BaCaBeSb<sub>2</sub> (Cmc2<sub>1</sub>), -0.8% (100) biaxial strain | HSE06 hybrid DFT | calculated smallest direct gap 0.768 eV
Pb6CdSe7 (I4/mmm), +1% biaxial strain in the (110) plane, other dimensions held | r2SCAN meta-GGA | calculated smallest direct gap 0.865 eV
MgCd<sub>2</sub>HgSe<sub>4</sub> (I-42m), -2.4% (001) biaxial strain | HSE06 hybrid DFT | calculated smallest direct gap 1.540 eV | energy relative to the unstrained structure 4.905 meV per atom | avg. in-plane stress (+ = tension) -1.172 GPa
calcium titanate-type MgAl<sub>2</sub>O<sub>4</sub>, -0.5% strain applied along the [001] axis | DFT-LDA | calculated smallest direct gap 5.245 eV
MgTe (P4<sub>2</sub>/mnm) | GW (G0W0 from r2SCAN) | calculated smallest direct gap 4.039 eV [observed: MgTe (zincblende, F-43m): band gap = 3.4 eV (direct, low temperature)]
B4PAs2Sb (Pmm2) | GLLB-SC | calculated smallest direct gap 0.972 eV
ferroelectric NaNO<sub>2</sub>, at 5 GPa | DFT (PBEsol) | calculated smallest direct gap 2.400 eV [observed: NaNO2 (Imm2) at ambient pressure: optical gap = 3.22 eV (77 K, optical absorption onset)]
CdSiP<sub>2</sub> chalcopyrite, -1.5% biaxial (001) strain at constant perpendicular cell length | DFT (PBEsol) | calculated smallest direct gap 1.266 eV [observed: unstrained CdSiP2 (I-42d): smallest direct gap = 2.65 eV (298 K)]
YLiSe2 (P-3m1) | r2SCANh | calculated smallest direct gap 3.137 eV
SbSeI (P3m1) | PBE0 | calculated smallest direct gap 2.132 eV
In<sub>2</sub>C<sub>3</sub>N<sub>6</sub> (C2/m) | DD-RSH-CAM+SOC | calculated smallest direct gap 3.471 eV
Si<sub>5</sub>C<sub>4</sub>Ge (I-4) | r2SCANh | calculated smallest direct gap 1.872 eV
Be<sub>2</sub>SSe (I-42d) | DD-RSH-CAM | calculated smallest direct gap 4.155 eV
YGaO3 (R-3c), on the lattice of LaGaO3 | HSE06 hybrid DFT | calculated smallest direct gap 5.071 eV
CsYIn<sub>2</sub>I<sub>4</sub>Br<sub>2</sub> (P1), +2% strain applied along the [001] axis | r2SCAN0 | calculated smallest direct gap 3.943 eV
hexagonal La2O3 (P-3m1) | HISS | calculated smallest direct gap 6.060 eV [observed: La2O3 (C-form, Ia-3): optical gap = 5.6 eV (film, onset of strong absorption, UV absorption edge)]
Ag4Pb2S2Te3Se (P1) | HISS (remark: doubtful) | calculated smallest direct gap 0.388 eV
Be2ZnCdS4 (Pc), on the lattice of Be2ZnCdSe4 | HSEsol | calculated smallest direct gap 3.397 eV
WO<sub>3</sub> (P-42<sub>1</sub>m), +0.75% (001) biaxial strain | r2SCAN meta-GGA | calculated smallest direct gap 1.866 eV [observed: unstrained WO3 (P21/c): smallest direct gap = 3.5 eV (direct optical gap, photoelectrochemical)]
wurtzite CdO (P63mc), -1% uniaxial strain along [1-100] | r2SCAN meta-GGA (remark: doubtful: the gap is so narrow that the bands may be crossed or inverted) | calculated smallest direct gap 0.142 eV [observed: CdO (Fm-3m): smallest direct gap = 2.29 eV (polycrystal, optical, degenerate n-type, annealed at 1000 C, Burstein-shifted, photocurrent spectroscopy)]
Sn<sub>2</sub>AlNbO<sub>6</sub> (Pmm2) | DFT (PBEsol) (remark: doubtful: it relaxed to a cell whose proportions differ from the given one's by over 8%) | calculated smallest direct gap 1.302 eV
Tl<sub>2</sub>CaF<sub>4</sub> (I4/mmm) | HSE06 hybrid DFT | calculated smallest direct gap 5.177 eV
AgSbO<sub>2</sub> (C2/c) | DD-r2SCANH | calculated smallest direct gap 2.779 eV
Cs2ThBr2I4 (C2/m, no. 12) | DD-r2SCANH+SOC | calculated smallest direct gap 5.337 eV
Cd<sub>3</sub>HgTe<sub>4</sub> (R3m) | r2SCAN+D3(BJ)-ATM | calculated smallest direct gap 0.567 eV [observed: Cd0.75Hg0.25Te (alloy, F-43m): optical gap = 1.15 eV (film, electrodeposited as x = 0.72, annealed at 300 C with Hg loss, optical absorption)]
Mg2AgInS4 (Cm) | SCAN0 | calculated smallest direct gap 2.618 eV
monoclinic BaBiO<sub>3</sub> (C2/m), -1% (001) biaxial strain | HSE12s | calculated smallest direct gap 2.232 eV | energy relative to the unstrained structure 1.938 meV per atom | avg. in-plane stress (+ = tension) -1.947 GPa
NaTaN2 (R-3m) | DFT (PBEsol) | calculated smallest direct gap 1.853 eV
wurtzite BAs, -3% strain applied along the [0001] axis | mBJ | calculated smallest direct gap 2.403 eV [observed: unstrained BAs (F-43m): smallest direct gap = 4.12 eV (298 K, ellipsometry)]
Na<sub>2</sub>ScInI<sub>6</sub> (R3) | HSE06 hybrid DFT | calculated smallest direct gap 2.785 eV
In<sub>2</sub>GaP<sub>3</sub> (I-4m2), -0.75% (001) biaxial strain | HSE06 hybrid DFT | calculated smallest direct gap 1.658 eV
Ba2In2O5 (Ima2) | HSEsol+SOC | calculated smallest direct gap 2.173 eV [observed: optical gap = 2.94 eV (at an unstated temperature, by diffuse reflectance spectroscopy, on a polycrystal)]